Task: estimate the r²SCAN result for a sheet of SnO (+3% uniaxial strain along a shortest lattice vector).
Answer: calculated electronic band gap 3.36 eV

Task: estimate the LDA result for Ga3AlB2N6 (Cm, monoclinic) (at 2.5 GPa).
Answer: atomic volume 9.0 Å^3/atom

Task: estimate the GGA-PBE result for PtAu (Pm-3m).
Answer: density of states within about 0.2 eV of the Fermi energy 0.763 states/eV per atom, mean carrier speed at the Fermi energy 4.193 10⁵ m/s, polycrystalline shear modulus in the Voigt-Reuss-Hill approximation 29.79 GPa, Hill-averaged Young's modulus 84.80 GPa and Hill-averaged Poisson ratio 0.423

Q: What does PET-OMAD-S (machine-learned potential) give for MgH2 (magnesium hydride) (Pa-3, cubic)?
A: The relative energy vs. the Pbcn polymorph is 26.21 meV/atom.

Q: What does r²SCAN give for SnSiC2 (P63mc, hexagonal) ([1-100]–[0001] shear strain: +3%) (remark: doubtful)?
A: The m_e* is 0.31 m_0.

Q: What does PET-OMat-S (machine-learned potential) give for Pb6Se5Te (P-6m2, hexagonal) (remark: without LO-TO splitting)?
A: The ω_max(Γ) is 131 cm⁻¹.

Task: estimate the PBE+D3(BJ) result for CsH2AsO4 (cesium dihydrogen arsenate) (P21, monoclinic).
Answer: hole conductivity effective mass (directional harmonic mean) 5.873 m_0

Task: estimate the GGA-PBEsol result for ScTaP2 (P-3m1).
Answer: atomic volume 17.0 Å^3/atom

Experimentally, Zn0.8Mg0.2O (alloy, Fm-3m) has a smallest direct gap of 4.73 eV (film, abstract says band gap).
Task: estimate the r²SCAN result for MgZn4O5 (R-3m) (+1.12% shear strain between [0001] and [11-20]).
Answer: calculated minimum direct band gap 1.809 eV

Q: What does PBE0@PBE give for SnSiO4 (C2221, orthorhombic)?
A: The calculated electronic band gap is 5.50 eV.

Q: What does SevenNet-0 (machine-learned potential) give for Ge3Si13 (Cm, monoclinic) (uniaxial [100] strain of -2%)?
A: The E_strain is 3.155 meV/atom and the uniaxial stress (tension positive) is -2.402 GPa.

In experiments on unstrained InN (P63mc), the volume is 15.39 Å³/atom (diffraction).
Task: estimate the GGA-PBEsol result for wurtzite indium nitride (biaxial ε_∥ = -0.5%, (11-20) plane).
Answer: atomic volume 15.4 Å^3/atom

Q: What does rVV10 give for Si2GeSn (R3m, rhombohedral) (remark: without LO-TO splitting)?
A: The ω_max(Γ) is 363 cm⁻¹.

Task: estimate the CHGNet 0.3.0 (machine-learned potential) result for LiMg (P-6m2, hexagonal) (biaxial ε_∥ = +0.75%, (10-10) plane) (remark: without LO-TO splitting).
Answer: ω_max(Γ) 260 cm⁻¹

Task: estimate the LAK result for SrHfP2 (R-3m, rhombohedral) (remark: doubtful: it includes the strain energy of another functional's geometry).
Answer: ΔH_f -1.32 eV per atom

Task: estimate the HSE06 result for a 2D slab of GaBCO (remark: doubtful).
Answer: CBM depth below vacuum 4.09 eV

Task: estimate the GGA-PBE result for GaAl2Sb3 (Imm2, orthorhombic).
Answer: calculated electronic band gap 0.81 eV

Q: What does GGA-PBEsol give for ScMoC2 (P63/mmc, hexagonal) (cell parameters taken from ScCrC2)?
A: The density of states within about 0.2 eV of the Fermi energy is 0.409 states/eV per atom.

Task: estimate the LDA result for CoPt2Ni (Cmmm, orthorhombic).
Answer: density of states within about 0.2 eV of the Fermi energy 1.385 states/eV per atom, mean carrier speed at the Fermi energy 2.853 10⁵ m/s, spin polarization around the Fermi energy -49.94 % and maximum atom-resolved spin moment 1.747 μ_B

Q: What does optB88-vdW give for HfW2CN2 (P3m1, trigonal)?
A: The density of states within about 0.2 eV of the Fermi energy is 0.439 states/eV per atom.

In experiments on GeO2 (P42/mnm), the volume is 9.26 Å³/atom (diffraction).
Task: estimate the GGA-PBEsol result for GeO2 (P6422).
Answer: atomic volume 16.7 Å^3/atom

Q: What does r²SCAN give for GaBP2 (P-4m2)?
A: The hole conductivity effective mass (directional harmonic mean) is 0.243 m_0, the polycrystalline shear modulus in the Voigt-Reuss-Hill approximation is 90.77 GPa, the Hill-averaged Young's modulus is 216.9 GPa, the single-crystal elastic constant C11 is 243.7 GPa and the single-crystal elastic constant C12 is 31.64 GPa.

Q: What does PBE+U give for Tl5MnF9 (Pmc21, orthorhombic)?
A: The ΔH_f is -2.25 eV per atom.

Task: estimate the SevenNet-0+D3(BJ) (machine-learned potential) result for Hg2Zn5STe6 (R3m).
Answer: lowest zone-center optical phonon frequency (negative if imaginary) 11.22 cm⁻¹

Task: estimate the LDA result for BaSrZr2O6 (P4/mmm, tetragonal) (biaxial ε_∥ = -1.5%, (001) plane).
Answer: lattice constant a 4.050 angstrom, lattice parameter c 8.282 angstrom, crystallographic density D_x 6.154 g/cm3, nearest-neighbor distance averaged over all atoms 2.201 angstrom, minimum first-shell coordination distance d_min of Zr 2.025 angstrom and maximum distance from Zr to its first-shell neighbors 2.100 angstrom

Q: What does SCAN give for PbMg2SeTe2 (Imm2, orthorhombic) (uniaxial [010] strain of +2%)?
A: The E_strain is 0.860 meV/atom and the uniaxial stress (tension positive) is 0.391 GPa.

Q: What does rev-vdW-DF2 give for WReS4 (P-6m2, hexagonal) (at 2 GPa)?
A: The atomic volume is 17.1 Å^3/atom.

Q: What does PBE+D3(BJ) give for In4Se3S (P3m1, trigonal) (biaxial ε_∥ = -2.4%, (0001) plane)?
A: The lattice constant a is 3.903 angstrom, the lattice parameter c is 16.78 angstrom, the crystallographic density D_x is 5.463 g/cm3, the nearest-neighbor distance averaged over all atoms is 2.609 angstrom, the minimum first-shell coordination distance d_min of Se is 2.630 angstrom and the maximum distance from Se to its first-shell neighbors is 2.633 angstrom.

Q: What does GGA-PBEsol give for KSr2AsI2 (P-6m2, hexagonal)?
A: The Debye characteristic temperature from elastic data is 179.8 K.

Q: What does GGA-PBE give for AuGaAsCl (I212121, orthorhombic)?
A: The polycrystalline shear modulus in the Voigt-Reuss-Hill approximation is 13.57 GPa, the Hill-averaged Young's modulus is 35.33 GPa, the Hill-averaged Poisson ratio is 0.301, the isotropic aggregate V_P is 2.919 km s⁻¹ and the transverse elastic wave velocity in the polycrystal is 1.556 km s⁻¹.

Q: What does revPBE give for ZrTiGeSi3 (C2, monoclinic) (remark: doubtful: it includes the strain energy of another functional's geometry)?
A: The ΔH_f is -0.47 eV per atom.

In the lab, unstrained Si3N4 (P31c) shows a volume of 10.49 Å³/atom (diffraction).
Task: estimate the GGA-PBEsol result for α-silicon nitride (biaxial ε_∥ = -1.5%, (10-10) plane).
Answer: atomic volume 10.3 Å^3/atom